Computed values

According to evGW0@PBEsol, Cs$_5$AuO$_2$Se (P4/mmm) has a computed electronic band gap of 2.45 eV. At the hybrid DFT (HSE06) level, chalcopyrite silver indium telluride (at p = 1.5 GPa) shows an atomic volume of 33.1 Å3/atom. In the lab, AgInTe2 (I-42d) at ambient pressure shows a volume of 33.02 Å³/atom (diffraction). According to AM05, La$_3$Si$_2$N$_3$O$_4$ (I$\bar{4}$m2) has a computed smallest direct gap of 1.689 eV. At the r2SCAN+SOC level, CsMgAuSe$_2$ (Cmme) shows a computed electronic band gap of 2.42 eV.